Al4NP2As (Pmm2), +1% uniaxial strain along [001] | r2SCAN meta-GGA | calculated band gap E_g: 1.15 eV
Cs6Ag3AuI2 (I4mm) | SCAN | calculated band gap E_g: 0.87 eV
MgCdInBi (Pmmm), -2.4% axial strain in the [001] direction | HSE06 hybrid DFT | calculated band gap E_g: 0.00 eV
WIr3 (Pm-3m) | TM | calculated band gap E_g: 0.00 eV
RbLiBr2 (Immm) | HSE06 hybrid DFT | calculated band gap E_g: 5.41 eV
MgGa2O4 (Cmcm), cell parameters taken from MgAl2O4 | AM05 | calculated band gap E_g: 3.94 eV
B3P2Sb (Imm2), P = 2 GPa | HSE06 hybrid DFT | calculated band gap E_g: 1.18 eV
TiPt2S3Se3 (P3m1), biaxially strained by -1.5% in the (0001) plane | HISS | calculated band gap E_g: 0.92 eV
CoCu2In (P4/mmm), cell parameters taken from PdCu2In | DFT-LDA | calculated band gap E_g: 0.00 eV
Sn2Sb2Te5 (P-3m1) | HSE06 hybrid DFT | calculated band gap E_g: 0.48 eV
Mo2RhNi (I4/mmm) | SCAN | calculated band gap E_g: 0.00 eV
CdZn6Se7 (R3m) | HISS+SOC | calculated band gap E_g: 2.29 eV
r-BN (R3m) | sX-LDA | calculated band gap E_g: 5.01 eV; vs measured: optical gap 5.95 eV (3-layer polytype, 8 K, micro-photoluminescence)
Mg2Zn2S3Se (P3m1) | WC | calculated band gap E_g: 1.77 eV
NaLa2CsTe4 (P2/m) | B3LYP | calculated band gap E_g: 2.76 eV
InGa2P2Sb (Imm2) | HSE06 hybrid DFT | calculated band gap E_g: 0.80 eV